At the rMS-RPBEl level, Ta2WV (P4/mmm) shows a calculated band-gap energy of 0.00 eV.

At the HSE06 level, rhombohedral ordered Mg0.8Zn0.2O (R-3m) ((0001) in-plane biaxial strain of +1.6%) shows a calculated band-gap energy of 5.15 eV.

At the HSE06 level, YRuSi (P4/nmm) (on the lattice of YFeSi) shows a calculated band-gap energy of 0.00 eV.

At the PBEsol level, tetragonal Fe3Pt2Ni (P4/mmm) shows a calculated band-gap energy of 0.00 eV.

According to r²SCAN, orthorhombic InB2As3 (Imm2) (using the GaB2As3 cell parameters) has a calculated band-gap energy of 0.18 eV.

According to HSE06, tetragonal BeZnSe2 (P-4m2) has a calculated band-gap energy of 3.52 eV.

At the evGW@r2SCAN level, orthorhombic MgCd3SeTe3 (Amm2) shows a calculated band-gap energy of 1.96 eV.

At the HSE06 level, cubic Fr2AgAsCl6 (Fm-3m) ((001) in-plane biaxial strain of -2.4%) shows a calculated band-gap energy of 1.99 eV.

At the GW (G0W0 from HSE06) level, In2GaAlP4 (Pmm2) (on the lattice of In2GaAlAs4) shows a calculated band-gap energy of 1.55 eV. Experimentally, unstrained Al0.25Ga0.25In0.5P (alloy, F-43m) has a band gap of 2.25 eV (disordered alloy, at direct-indirect crossover composition).

According to LDA, trigonal CaCl2 (P-3m1) has a calculated band-gap energy of 4.81 eV. In experiments on CaCl2 (Pnnm), the band gap is 10.5 eV (single crystal, XPS and quantum yield).

At the HSE06 level, Na2HgSiS4 (I-42m) (-4.5% uniaxial strain along [110]) shows a calculated band-gap energy of 2.32 eV.

According to r2SCAN0, Cu2CdSnSe3Te (Cm) (-1.5% biaxial strain in the (010) plane, other dimensions held) has a calculated band-gap energy of 1.48 eV.

At the PBEsol level, rhombohedral TlIO3 (R3m) shows a calculated band-gap energy of 2.34 eV.

At the HSE06 level, orthorhombic Y2Co2In (Immm) shows a calculated band-gap energy of 0.00 eV.

According to DD-r2SCANH, Mg2SnS3O (Cm) (+5.4% shear strain between [001] and [010]) has a calculated band-gap energy of 1.97 eV.

At the SOGGA level, monoclinic Zr5Te (C2/m) (remark: doubtful: it relaxed to a cell whose proportions differ from the given one's by over 8%) shows a calculated band-gap energy of 0.00 eV.

At the MN12-SX level, orthorhombic MgSeO4 (Cmcm) shows a calculated band-gap energy of 5.55 eV.

At the HISS level, trigonal Ga6P4AsSb (P3m1) (using the In6P4AsSb cell parameters) shows a calculated band-gap energy of 0.00 eV.

At the HSE06 level, GaAl2N3 (P3m1) (at 3 GPa) shows a calculated band-gap energy of 4.28 eV. In the lab, GaAl2N3 (alloy, P63mc) shows a band gap of 4.87 eV (film, optical transmittance and reflectance).

At the M06-HF level, trigonal In2AlN3 (P3m1) ((0001) in-plane biaxial strain of -1%) shows a calculated band-gap energy of 7.56 eV.

According to DD-RSH-CAM, rhombohedral RbMg4Sb3 (R-3m) has a calculated band-gap energy of 1.28 eV.

At the HSE06 level, K2O (Pnma) shows a calculated band-gap energy of 3.67 eV.

According to QSGW, NaZnP (P63/mmc) has a calculated band-gap energy of 2.51 eV.

At the AM05 level, tetragonal SrCuO2 (sheared by +6.75% between the [110] and [001] axes) shows a calculated band-gap energy of 0.00 eV. In the lab, unstrained SrCuO2 (phase not stated) shows an optical gap of 1.8 eV.

At the BEEF-vdW level, orthorhombic Ba2Au4ZnGaIn2 (C222) ((001) in-plane biaxial strain of +1%) shows a calculated band-gap energy of 0.00 eV.

At the r²SCAN level, trigonal RbK2Br3 (P-3m1) (using the RbK2I3 cell parameters) shows a calculated band-gap energy of 4.50 eV.

According to PBEsol+SOC, trigonal HfV2SSe5 (P3m1) has a calculated band-gap energy of 0.00 eV.

At the vdW-DF3-opt1 level, trigonal Zr3V2NbN6 (P3m1) shows a calculated band-gap energy of 0.00 eV.

At the HSE06 level, tetragonal Ga6P2As3Sb (P-4m2) shows a calculated band-gap energy of 1.24 eV.

At the r²SCAN level, trigonal NaFeO6Cl (P312) shows a calculated band-gap energy of 0.69 eV.

At the HSEsol level, tetragonal TiVSi (P4/nmm) (-1% [100] uniaxial strain) shows a calculated band-gap energy of 0.00 eV.

According to PBEsol, TlInCl3 (R3) (+1.5% biaxial strain in the (0001) plane) has a calculated band-gap energy of 1.89 eV.